orthorhombic Ag2GeS3 in Cmc21 / r²SCAN / lattice constant a: 11.814 Å / lattice constant b: 7.040 Å / lattice constant c: 6.451 Å [measured: a = 11.79, b = 7.075, c = 6.342 Å (powder XRD refinement, on the paper's own axes)]
neodymium orthoferrite (NdFeO3) / PBE / volume: 12 Å³/atom [measured: volume = 11.82 Å³/atom (293 K, diffraction)]